Calculated properties

* NiO in R-3m: PBEsol+SOC largest atomic spin magnetic moment 1.261 μB, highest atom-resolved orbital moment mL in absolute value 0.121 μB; vs expt.: ordered moment 2 μB (rhombohedral, for Ni, neutron diffraction)
* SrLaAlO4 in I4mm: TPSS E_form -3.26 eV per atom
* ordered Hg0.5Zn0.5Se in Pmc2_1: revPBE0 calculated Eg (direct) 1.645 eV
* epsilon-InSe: evGW0@r2SCAN calculated band gap Eg 1.38 eV; vs expt.: band gap 1.31 eV (4 K, near-band-edge photoluminescence peak)
* C6H8N2O2 in P2_1/c, (010)-plane biaxial strain: -2%: HSE06+D3 calculated band gap Eg 3.20 eV
* LaCo2 in Fd-3m, magnetic ordering: ferromagnetic: DFT-r2SCAN density of electronic states g(E) within roughly 0.2 eV on either side of the Fermi level 0.960 states/eV per atom, largest atomic spin magnetic moment 1.188 μB
* Li2CdSiS2Se2 in Pm: DFT-PBEsol directional harmonic mean hole mass ⟨1/mh*⟩⁻¹ 0.761 mₑ, optical transition energy (median) 5.867 eV, total energy with respect to the Fmm2-ordered phase 0.731 meV per atom
* YbFe2Ge2 in I4/mmm, spins ferromagnetic: DFT-HSE06 total magnetic moment per atom 1.23 μB/atom